According to r2SCAN+rVV10, Sn3Se4 (R-3m, No. 166) has a bulk modulus B of 39 GPa.
According to r2SCAN, frankdicksonite (BaF2) has a bulk modulus B of 61 GPa. Experiment gives BaF2 (Fm-3m) a bulk modulus of 57 GPa (cubic, polycrystal, 293 K).
According to r2SCAN, B2 ScIr has a bulk modulus B of 181 GPa.
According to r2SCAN, BaAgSF (P4/nmm, No. 129) has a bulk modulus B of 58 GPa.
According to r2SCAN, Li3FeSi2O7 (P63, No. 173) has a bulk modulus B of 92 GPa.
At the r2SCAN+U level, Li3Zn3Ti6O16 (P21, No. 4) shows a bulk modulus B of 139 GPa.
At the r2SCAN level, Ca2Al3Si (P6/mmm, No. 191) shows a bulk modulus B of 50 GPa.
At the r2SCAN level, YNi4Ga6 (P-6m2) shows a bulk modulus B of 132 GPa.
According to r2SCAN, h-ScRuSi has a bulk modulus B of 170 GPa.
According to r2SCAN+rVV10, CuC6N2H16Br4 (P-1) has a bulk modulus B of 13 GPa.
At the r2SCAN level, Fe2AlB2 MAB phase shows a bulk modulus B of 231 GPa. As measured, it has a bulk modulus of 162.4 GPa (298 K, mechanical resonance).
At the r2SCAN level, LaNi2Al5 (Immm, No. 71) shows a bulk modulus B of 102 GPa.
According to r2SCAN+U, Cu7V6O19 (P-1, No. 2) has a bulk modulus B of 134 GPa.
According to r2SCAN, Ag2AlBO4 (I-4, No. 82) has a bulk modulus B of 159 GPa.
According to r2SCAN, Rh8Pd (I4/mmm, No. 139) has a bulk modulus B of 270 GPa.
At the r2SCAN level, Sc3NiSi3 (C2/m, No. 12) shows a bulk modulus B of 119 GPa.
According to r2SCAN, FeAu3 (P4/mmm) has a bulk modulus B of 148 GPa.
At the r2SCAN+U+rVV10 level, Cu2Zn3O2(AsO4)2 (P-1, No. 2) shows a bulk modulus B of 85 GPa.
At the r2SCAN+rVV10 level, K4BeAs2 (R-3m, No. 166) shows a bulk modulus B of 18 GPa.
At the r2SCAN level, Ti5Ga3O (P63/mcm, No. 193) shows a bulk modulus B of 144 GPa.
According to r2SCAN, TaNb2W2 (Cmcm, No. 63) has a bulk modulus B of 230 GPa.
According to r2SCAN+rVV10, Co8Ni (I4/mmm, No. 139) has a bulk modulus B of 212 GPa.
According to r2SCAN+rVV10, SnAs2S6 (R3, No. 146) has a bulk modulus B of 22 GPa.
At the PBEsol level, TbCuGe (P63mc, No. 186) shows a bulk modulus B of 98 GPa.
At the r2SCAN+rVV10 level, BaCaMgAs2 (Cmc21, No. 36) shows a bulk modulus B of 45 GPa.
At the r2SCAN level, Ba3Mn2O8 (R-3m) shows a bulk modulus B of 79 GPa.
According to r2SCAN, BaAg2SiS4 (I222, No. 23) has a bulk modulus B of 45 GPa.
At the r2SCAN level, Ca3PI3 (I4132, No. 214) shows a bulk modulus B of 24 GPa.
According to r2SCAN, Gd3InO6 (Ia-3) has a bulk modulus B of 144 GPa.
At the r2SCAN level, Sc5Co (C2/m, No. 12) shows a bulk modulus B of 61 GPa.
According to r2SCAN+rVV10, ZB InP has a bulk modulus B of 71 GPa. In the lab, InP (F-43m) shows a bulk modulus of 71 GPa (cubic).
According to r2SCAN+rVV10, Ag3Hg2In3Te8 (P-4, No. 81) has a bulk modulus B of 44 GPa.